First-principles data

When Ag5SbS4 (Cmc21) is measured, a = 7.873, b = 12.467, c = 8.583 Å (diffraction, on the paper's own axes). r2SCANh gives Ag5SbS4 [Cmc21] a lattice constant a of 7.790 Å, a lattice constant b of 12.431 Å and a lattice constant c of 8.808 Å.
As measured, GdPt (Pnma) has a = 7.164, b = 4.458, c = 5.574 Å (diffraction, on the paper's own axes). PBE0 predicts that GdPt [Pnma] has a lattice constant a of 7.116 Å, a lattice constant b of 4.574 Å and a lattice constant c of 5.598 Å.
As measured, Cr2Zr (Fd-3m) has a = 7.207 Å (C15 Cu2Mg type, high-temperature phase). GGA-PBE gives C15 Cr2Zr a lattice constant a of 7.136 Å.
As measured, IrSn2 (Fm-3m) has a = 6.34 Å (fluorite, 298 K). vdW-DF-cx gives IrSn2 [Fm-3m] a lattice constant a of 6.360 Å.
As measured, EuCdGeSe4 (Ama2) has a = 10.752, b = 10.627, c = 6.674 Å (293 K, X-ray diffraction, on the paper's own axes). r2SCAN+D3 predicts that EuCdGeSe4 [Ama2] has a lattice constant a of 10.653 Å, a lattice constant b of 10.522 Å and a lattice constant c of 6.691 Å.
LDA predicts that Pb4B2O10S [P2_1/c] has a lattice constant a of 6.801 Å, a lattice constant b of 15.701 Å, a lattice constant c of 9.398 Å and a cell angle β of 109.84 degrees.
Experiment gives Ti3Ir (Pm-3n) a = 5.01 Å (A15). PBE+D3 gives A15 Ti3Ir [Pm-3n] a lattice constant a of 4.947 Å.
When RbSb (P212121) is measured, a = 7.315, b = 7.197, c = 12.815 Å (on the paper's own axes). r2SCAN+D4 gives RbSb [P2_12_12_1] a lattice constant a of 7.225 Å, a lattice constant b of 7.351 Å and a lattice constant c of 12.845 Å.
Experiment gives MnMoO4 (C2/m) a = 10.469, b = 9.516, c = 7.143 Å (single crystal, single-crystal X-ray diffraction, on the paper's own axes). PBE0 predicts that α-MnMoO4 [C2/m] has a lattice constant a of 10.529 Å, a lattice constant b of 9.561 Å, a lattice constant c of 7.157 Å and a cell angle β of 105.81 degrees.
revPBE predicts that KAg2SbS3 [P-1] has a lattice constant a of 6.980 Å, a lattice constant b of 9.762 Å, a lattice constant c of 11.313 Å, a cell angle α of 91.73 degrees, a cell angle β of 92.10 degrees and a cell angle γ of 89.77 degrees.
In the lab, PbF2 (Fm-3m) shows a = 5.94 Å. OFR2 gives plumbous fluoride [Fm-3m] a lattice constant a of 5.887 Å.
In experiments on Ag2SO4 (Fddd), a = 5.796, b = 10.224, c = 12.667 Å (diffraction, on the paper's own axes). GGA-PBEsol predicts that orthorhombic Ag2SO4 [Fddd] has a lattice constant a of 5.464 Å, a lattice constant b of 11.350 Å and a lattice constant c of 12.232 Å.
In experiments on Ni3TeO6 (R3), a = 5.103, c = 13.755 Å (diffraction). LAK gives Ni3TeO6 [R3] a lattice constant a of 5.157 Å and a lattice constant c of 13.889 Å.
Experimentally, BaNaP3O9 (P212121) has a = 5.785, b = 11.055, c = 12.278 Å (diffraction, on the paper's own axes). rVV10 gives BaNaP3O9 [P2_12_12_1] a lattice constant a of 5.754 Å, a lattice constant b of 11.140 Å and a lattice constant c of 12.334 Å.
Measurements on BiB3O6 (C2) find a = 7.12, b = 4.995, c = 6.508 Å (four-circle X-ray diffraction, on the paper's own axes). LDA gives BIBO (BIBO) a lattice constant a of 7.234 Å, a lattice constant b of 4.663 Å, a lattice constant c of 6.425 Å and a cell angle β of 104.08 degrees.
In experiments on FeBr2 (P-3m1), a = 3.74, c = 6.171 Å (hexagonal). revPBE+D3 gives iron dibromide [P-3m1] (remark: D3 may have made this false) a lattice constant a of 3.679 Å and a lattice constant c of 6.091 Å.
Experimentally, Na3Li(SO4)2·6H2O (R3c) has a = 8.44, c = 30.19 Å. LDA predicts that Na3Li(SO4)2·6H2O [R3c] has a lattice constant a of 8.187 Å and a lattice constant c of 29.252 Å.
HSEsol predicts that ScSI [Pmmn] has a lattice constant a of 3.869 Å, a lattice constant b of 5.038 Å and a lattice constant c of 9.192 Å.
Experiment gives YB6 (Pm-3m) a = 4.113 Å (cubic, CsCl type). optB86b-vdW predicts that yttrium hexaboride [Pm-3m] has a lattice constant a of 4.094 Å.
As measured, AgTi (P4/nmm) has a = 4.11 Å (tP4). HSE gives γ-CuTi-type AgTi a lattice constant a of 2.885 Å and a lattice constant c of 8.321 Å.
In the lab, ScPO4 (I41/amd) shows a = 6.571, c = 5.789 Å (xenotime (zircon-type) tetragonal, 300 K, powder XRD). GGA-PBE predicts that xenotime-type scandium(III) phosphate has a lattice constant a of 6.673 Å and a lattice constant c of 5.822 Å.
revTPSS predicts that Ta2K3AsS11 [Cc] has a lattice constant a of 14.429 Å, a lattice constant b of 12.805 Å, a lattice constant c of 9.570 Å and a cell angle β of 98.94 degrees.
As measured, NiZr2 (I4/mcm) has a = 6.483, c = 5.267 Å (CuAl2 (C16) type, 298 K). PBE0 predicts that C16 NiZr2 has a lattice constant a of 6.433 Å and a lattice constant c of 5.293 Å.
Measurements on IrSb3 (Im-3) find a = 9.253 Å. r²SCAN predicts that IrSb3 [Im-3] has a lattice constant a of 9.327 Å.
As measured, KBH4 (P42/nmc) has a = 4.684, c = 6.571 Å (low-temperature tetragonal, below 197 K). r2SCANh predicts that potassium tetrahydridoborate [P4_2/nmc] has a lattice constant a of 4.675 Å and a lattice constant c of 6.553 Å.
Measurements on Cs4PbBr6 (R-3c) find a = 13.695, c = 17.303 Å (single crystal, single-crystal X-ray diffraction). vdW-DF-cx gives zero-dimensional perovskite Cs4PbBr6 [R-3c] a lattice constant a of 13.603 Å and a lattice constant c of 17.219 Å.
In experiments on Tl2Cu2SnS4 (Ibam), a = 5.379, b = 11.268, c = 13.413 Å (175 K, diffraction, on the paper's own axes). optB88-vdW gives Tl2Cu2SnS4 [Ibam] a lattice constant a of 5.363 Å, a lattice constant b of 11.481 Å and a lattice constant c of 13.598 Å.
Experiment gives Ga2O3 (C2/m) a = 12.219, b = 3.04, c = 5.805 Å (monoclinic beta, ceramic, powder XRD, on the paper's own axes). MS2 predicts that monoclinic gallium sesquioxide has a lattice constant a of 12.277 Å, a lattice constant b of 3.049 Å, a lattice constant c of 5.820 Å and a cell angle β of 103.76 degrees.
As measured, TmPO4 (I41/amd) has a = 6.847, c = 5.994 Å (zircon). vdW-DF3-opt2 gives thulium(III) phosphate [I4_1/amd] a lattice constant a of 6.812 Å and a lattice constant c of 5.975 Å.
Measurements on BaZrO3 (Pm-3m) find a = 4.193 Å (cubic perovskite). MS2 predicts that cubic perovskite barium zirconium oxide has a lattice constant a of 4.198 Å.
Experimentally, Ru2La (Fd-3m) has a = 7.71 Å (diffraction). PBE+D3 predicts that C15 Ru2La has a lattice constant a of 7.627 Å.
As measured, Rb (Im-3m) has a = 5.71 Å (bcc, 298 K). LAK predicts that bcc elemental rubidium has a lattice constant a of 5.650 Å.